BiInO3 (space group Pnma) by DFT (PBEsol) → average volume per atom 13.7 Å3/atom [lab value: volume = 13.99 Å³/atom (diffraction)]
BeTe (space group P42/mnm) by HSE06 hybrid DFT → computed minimum vertical band gap 2.954 eV [lab value: BeTe (F-43m): smallest direct gap = 4.2 eV]
SnSSe (space group No. 186), +1% equibiaxial strain in (0001) by rev-vdW-DF2 (remark: without LO-TO splitting) → ω$_{max}$(Γ) 303 1/cm
cesium potassium rhodium oxide (CsK$_{2}$RhO$_{2}$) (space group No. 139), +2% equibiaxial strain in (001) by vdW-DF-cx → computed band gap 0.84 eV
Ga$_{2}$AlB$_{2}$N$_{5}$ (space group No. 160) by r2SCAN meta-GGA → harmonic average of the effective mass of holes over crystal directions 0.697 m₀, median optical excitation energy 9.649 eV
nickel cobalt germanide (NiCo$_{6}$Ge) (space group No. 187), +1.5% equibiaxial strain in (0001) by DFT (PBEsol) → average volume per atom 10.9 Å3/atom
In2Ga5P6Sb (space group R3m), +2.25% biaxial strain in the (0001) plane by r2SCAN meta-GGA → strain energy 11.05 meV atom⁻¹, half-trace of the in-plane stress tensor (compression negative) 3.406 GPa
Ta$_{2}$Ru intermetallic (space group No. 12), under uniaxial strain of -1.2% in the [100] direction by HSE06 hybrid DFT → average volume per atom 16.4 Å3/atom